Simulation summary

HSE06 hybrid DFT run on NiAs-type RhBi in P63/mmc finished: atomic volume = 20.6 Å³ per atom; vs experiment: volume 20.55 Å³/atom (diffraction)
MACE-MPA-0 (machine-learned potential) run on Na3Ag3Sb2 in R-3m, [0001] axis strained uniaxially by +2% finished: atomic volume = 27.0 Å³ per atom
SevenNet-0 (machine-learned potential) run on Ca2Nb2O7 in Cmc21 finished: atomic volume = 13.6 Å³ per atom; vs experiment: Ca2Nb2O7 (Pna21): volume 12.72 Å³/atom (diffraction)
r2SCAN meta-GGA run on NbNi2 in Fmmm finished: atomic volume = 13.0 Å³ per atom
GGA-PBEsol run on HfFeIrIn in F-43m, under biaxial strain of -2.4% in the (110) plane finished: atomic volume = 15.2 Å³ per atom
PET-OMAD-S (machine-learned potential) run on TiTa2WN4 in P3m1 finished: atomic volume = 10.2 Å³ per atom
GGA-PBEsol run on HfZrO4 in Pmmn, 2 + 2 superlattice finished: atomic volume = 11.0 Å³ per atom
HSE03 run on HfSn3Zr4N2 in Fmmm finished: atomic volume = 19.4 Å³ per atom
r²SCAN+SOC run on CaGe2Zn2 in I4/mmm finished: atomic volume = 19.2 Å³ per atom; vs experiment: volume 19.23 Å³/atom (diffraction)
PET-OMat-S (machine-learned potential) run on Au2GeSTe2 in P3m1 finished: atomic volume = 22.8 Å³ per atom
PET-OMAD-S (machine-learned potential) run on NaAg3Br3I in P4/mmm finished: atomic volume = 24.6 Å³ per atom
r2SCAN meta-GGA run on SnSi7 in P-4m2, under biaxial strain of -1.2% in the (001) plane finished: atomic volume = 21.4 Å³ per atom